First-principles data

crystal  space group  case  functional  Eg (RPBE) [eV]  observed
kotulskite (PdTe)  P63/mmc  compare: mixture  RPBE  0.00  band gap 0 eV (a metal, no gap)
Ga2Hf5N3  R-3m  compare: mixture  RPBE  0.00  -